Compound & Symmetry & System & Method & Result & measured \\
\hline
spinel MgSc2Se4 & Fd-3m & - & hybrid DFT (HSE06) & computed band gap E$_g$ 2.02 eV & optical gap = 2.3 eV (a weak edge, below a stronger one near 2.8 eV, at 295 K, from a Tauc plot of absorption, on a powder) \\
double perovskite Ba$_2$MnReO$_6$ & - & - & DFT (r2SCAN) & largest atomic magnetic moment 4.11 Bohr magnetons; μ$_{0M}$ 0.34 T; abs(P(E$_F$)) 100 %; energy of the lowest non-ferromagnetic order relative to the ferromagnetic state 88 meV per magnetic atom & saturation moment per atom = 0.391 μB \\
monoclinic Sr$_2$YBiO$_6$ & P2$_1$/c & - & DFT (PBE) & computed band gap E$_g$ 2.03 eV & - \\
orthorhombic Mg$_2$NbN$_3$ & Cmcm & - & DFT (r2SCAN) & mass density 4.15 g/cm^3; energy above the convex hull of competing phases 16 meV/atom; cohesive energy 5.26 eV per atom & - \\
tetragonal RbLiS & P4/nmm & - & DFT (r2SCAN) & atomic volume 23.6 A^3/atom & volume = 23.67 Å³/atom (diffraction) \\
tetragonal EuLu$_2$ZnAl$_2$ & I4/mmm & - & DFT (r2SCAN) & net spin moment 0.00 Bohr magnetons per atom & - \\
beta-CeZnPO & - & - & DFT (r2SCAN) & incompressibility 97 GPa & - \\
tetragonal Mn$_2$Co$_2$N & P4/mmm & - & DFT (r2SCAN) & E$_{form}$ -0.20 eV per atom & - \\
monoclinic Li$_2$MgSiSe$_4$ & Pc & - & r²SCAN+rVV10 & mass density 3.38 g/cm^3; energy above the convex hull of competing phases 0 meV/atom; cohesive energy 3.71 eV per atom & - \\
orthorhombic Ti$_3$BiN & Cmcm & - & DFT (r2SCAN) & net spin moment 0.00 Bohr magnetons per atom & - \\
tetragonal AgMo$_2$O$_6$ & P4/mmm & - & DFT (r2SCAN) & mass density 5.81 g/cm^3; cohesive energy 5.22 eV per atom; D(E$_F$) 0.17 per eV per atom & - \\
orthorhombic Pb$_2$AuI$_7$ & I2$_1$2$_1$2$_1$ & - & DFT (PBE) & atomic volume 73.1 A^3/atom & - \\
CsCl-type LiPd & - & - & DFT (r2SCAN) & mass density 7.26 g/cm^3; energy above the convex hull of competing phases 23 meV/atom; cohesive energy 3.23 eV per atom; D(E$_F$) 0.28 per eV per atom & - \\
tetragonal W$_2$Si & I4/mcm & - & DFT (r2SCAN) & net spin moment 0.00 Bohr magnetons per atom & - \\
tetragonal MgInSe$_2$ & I$\bar{4}$ & - & hybrid DFT (HSE06) & computed E$_g$^dir 1.43 eV & - \\
CaCN2 & R-3m & - & r²SCAN+rVV10 & atomic volume 14.3 A^3/atom & volume = 14.54 Å³/atom (diffraction) \\
trigonal ordered Rb$_{0.5}$Na$_{2.5}$Bi & P3m1 & - & r²SCAN+rVV10 & mass density 3.77 g/cm^3; energy above the convex hull of competing phases 28 meV/atom; cohesive energy 1.93 eV per atom & - \\
monoclinic OsRe$_2$S$_4$Cl$_2$ & C2/m & - & DFT (PBE) & E$_{form}$ -0.60 eV per atom & - \\
Ca3TlGe & Cmcm & - & DFT (r2SCAN) & mass density 4.45 g/cm^3; cohesive energy 2.96 eV per atom; D(E$_F$) 0.331 per eV per atom & - \\
monoclinic ordered W$_{0.5}$Mo$_{0.5}$O$_3$ & P2$_1$ & - & r²SCAN+U & E$_{form}$ -2.04 eV per atom & - \\
monoclinic PBr$_4$ & Cm & - & r²SCAN+D4 & E$_{form}$ -0.35 eV per atom & - \\
Bi3O3(OH)F2 & P1 & no spin & DFT (r2SCAN) & computed E$_g$^dir 3.63 eV & - \\
monoclinic Sr$_2$P$_2$Se$_6$ & P2$_1$/c & - & HSEsol & computed E$_g$^dir 3.16 eV; mass density 4.50 g/cm^3 & - \\
rhombohedral NaBO$_2$ (sodium metaborate) & R$\bar{3}$c & - & hybrid DFT (HSE06) & computed band gap E$_g$ 5.91 eV & - \\
AgHgAsTe3 & Cc & temperature: 300, doping: 20 & r²SCAN's bands with HSE06's correction to the gap (with spin-orbit coupling) & computed CBM − VBM energy difference with spin-orbit interaction (negative for overlap) 0.99 eV & - \\
trigonal CsCuCl$_3$ (cesium copper trichloride) & P$\bar{3}$ & - & r²SCAN+rVV10 & atomic volume 40.9 A^3/atom & CsCuCl3 (P6122): volume = 26.94 Å³/atom (diffraction) \\
orthorhombic BiCuSeCl$_2$ & Pnma & - & r²SCAN+rVV10 & net spin moment 0.00 Bohr magnetons per atom & - \\
triclinic Ca$_2$YRuO$_6$ & P1 & - & DFT (r2SCAN) & largest atomic magnetic moment 1.58 Bohr magnetons; μ$_{0M}$ 0.00 T; energy of the lowest non-ferromagnetic order relative to the ferromagnetic state -19 meV per magnetic atom & - \\
chalcopyrite CdGeP2 & I-42d & start: HSE06 & GW (G0W0 from HSE06) & computed band gap E$_g$ 1.84 eV & band gap = 1.8 eV \\
monoclinic K$_2$Pb$_2$S$_3$ & P2$_1$/m & - & DFT (PBEsol) & E$_{form}$ -0.76 eV per atom & - \\
monoclinic NaTi$_2$O$_4$ & P2/m & - & r²SCAN+U & atomic volume 12.4 A^3/atom & NaTi2O4 (Pnma): volume = 10.51 Å³/atom (diffraction) \\
cubic NaLi$_2$FeF$_6$ & Fm$\bar{3}$m & - & r²SCAN+U & atomic volume 13.2 A^3/atom & - \\